Computed values

PBE+D3(BJ) run on ordered RuCl0.5Br2.5 (space group Amm2) finished: atomic volume = 25.4 Å^3/atom
r2SCAN+D3(BJ) run on phenacite-type germanium nitride, -1% biaxial strain parallel to (0001) finished: theoretical Eg = 2.94 eV
PET-OMat-S (machine-learned potential) run on Fe6Co (space group C2/m), -1% strain applied along the [001] axis finished: atomic volume = 11.4 Å^3/atom
rev-vdW-DF2 run on 2H-MoTe2 (space group P63/mmc), +2% biaxial strain in the (0001) plane finished: atomic volume = 26.1 Å^3/atom; vs experimental value: unstrained MoTe2 (P63/mmc): volume = 24.96 Å³/atom (diffraction)
PET-MAD-S 1.6+D3(BJ) (machine-learned potential) run on GaBNAs (space group P-6m2) finished: atomic volume = 17.1 Å^3/atom
GW (G0W0 from PBE) run on portlandite CaH2O2, +1.5% biaxial strain parallel to (0001) finished: theoretical Eg = 6.69 eV
DFT-PBEsol run on TaMoCo6 (space group P-6m2), -1.5% biaxial strain in the (0001) plane finished: atomic volume = 11.1 Å^3/atom
DFT-PBE run on Cd5HgS2Se4 (space group P3m1), +1.6% biaxial strain parallel to (0001) finished: strain-induced change in total energy = 3.527 meV per atom, direction-averaged in-plane stress σip (positive for tension) = 1.228 GPa
MACE-MPA-0 (machine-learned potential) run on In4AlAs5 (space group I-4m2), -2.4% uniaxial strain along [100], other dimensions held finished: strain-induced change in total energy = 5.045 meV per atom, σ (uniaxial, tension positive) = -2.426 GPa
DFT-r2SCAN run on NaMo3O9 (space group P6/mmm) finished: electronic DOS in a window of about ±0.4 eV centered on the Fermi energy = 0.144 states/eV per atom
DFT-PBEsol run on BaCuZrO4 (space group I4mm), under 8 GPa pressure (remark: doubtful) finished: electronic DOS in a window of about ±0.2 eV centered on the Fermi energy = 0.098 states/eV per atom
PET-OMat-S (machine-learned potential) run on PtNiSi2 (space group Pmc21), -2% biaxial strain in the (010) plane finished: strain-induced change in total energy = 8.877 meV per atom, direction-averaged in-plane stress σip (positive for tension) = -5.320 GPa
WC run on SrPbTi2O6 (space group I4mm) finished: harmonic mean of the directional hole effective masses = 0.943 m0
DFT-r2SCAN run on ordered Mg0.375Zn0.625O (space group Pm), +2% strain applied along the [001] axis finished: maximum distance from O to its first-shell neighbors = 1.997 angstrom, mean strain normal to the load axis = -0.714 %
HSEsol run on ZrVSe2Te2, ultrathin sheet (remark: doubtful) finished: largest local spin magnetic moment μ_spin = 1.738 μB
revPBE run on NiCoB (space group Fmmm) (remark: doubtful: it includes the strain energy of another functional's geometry) finished: formation energy = -0.24 eV atom⁻¹
DFT-PBEsol run on CuAlCr4S8 (space group F-43m), -1% biaxial strain parallel to (111) (remark: doubtful) finished: electronic DOS in a window of about ±0.4 eV centered on the Fermi energy = 0.148 states/eV per atom, electron spin polarization in an energy window around EF = 26.58 %
GW (G0W0 from PBEsol) run on Ga2B2N3P (space group Pmm2) finished: theoretical Eg = 2.06 eV
PBE+D3(BJ) run on InBPSb (space group R3m) finished: atomic volume = 21.6 Å^3/atom
HSE06@PBE run on zinc pyroarsenate (space group C2/m) finished: theoretical Eg = 3.66 eV
BLYP run on ordered SnSe0.75S0.25Te, ultrathin sheet (remark: doubtful) finished: vacuum work function = 5.24 eV
DFT-PBEsol run on NiIn2SnO6 (space group P-6m2), +3.6% biaxial strain in the (0001) plane finished: atomic volume = 12.8 Å^3/atom
DFT-r2SCAN run on SOD-magnesium oxide finished: theoretical Eg = 3.40 eV; vs experimental value: MgO (rock-salt, Fm-3m): band gap = 7.8 eV (approximate)
DFT-r2SCAN run on ordered CdS0.5Te0.5 (space group P3m1), +2% biaxial strain parallel to (0001) finished: min. optical phonon freq. at Γ (imag. as negative) = 34.17 1/cm
DFT-PBE run on ordered Ga0.5Al0.5Sb (space group P-4m2), +1% strain applied along the [110] axis finished: min. optical phonon freq. at Γ (imag. as negative) = 59.11 1/cm
DFT-PBEsol run on Ta3W2Pt5 (space group P4/mmm), -0.75% biaxial strain parallel to (001) finished: electronic DOS in a window of about ±0.2 eV centered on the Fermi energy = 0.689 states/eV per atom, strain-induced change in total energy = 3.025 meV per atom, direction-averaged in-plane stress σip (positive for tension) = -3.739 GPa
PET-OMat-S (machine-learned potential) run on NbMnFe4 (space group P-6m2) finished: bulk elastic modulus = 106 GPa
DFT-r2SCAN run on Ti3CrCN3 (space group Cm), -3% strain applied along the [001] axis finished: net magnetic moment μ = 0.21 μB/atom
DFT-PBE run on Co7Pd3 (space group P3m1), -0.5% strain applied along the [1-100] axis finished: electronic DOS in a window of about ±0.2 eV centered on the Fermi energy = 0.938 states/eV per atom, electron spin polarization in an energy window around EF = -67.18 %, largest local spin magnetic moment μ_spin = 1.898 μB, strain-induced change in total energy = 0.219 meV per atom, σ (uniaxial, tension positive) = -1.121 GPa
DFT-PBEsol run on TaW2CN2 (space group P3m1) finished: ρ0 × λ (∥ c) = 16.10 10⁻¹⁶ Ω m²
DFT-PBE run on YTi2TaO8 (space group I-4m2) finished: volumetric mass density = 5.390 g cm⁻³, avg. NN distance rNN = 1.874 angstrom, lattice constant a = 6.915 angstrom, c-axis lattice parameter = 6.360 angstrom, mean bond length between the Ti site and its 4 nearest neighbours = 1.818 angstrom
DFT-PBEsol run on ordered Hf0.5Zr0.5Se2 (space group I-4m2), +0.75% biaxial strain parallel to (001) finished: lattice constant a = 5.308 angstrom, c-axis lattice parameter = 10.87 angstrom, volumetric mass density = 6.349 g cm⁻³, avg. NN distance rNN = 2.637 angstrom, minimum first-shell coordination distance d_min of Hf = 2.622 angstrom, maximum distance from Hf to its first-shell neighbors = 2.655 angstrom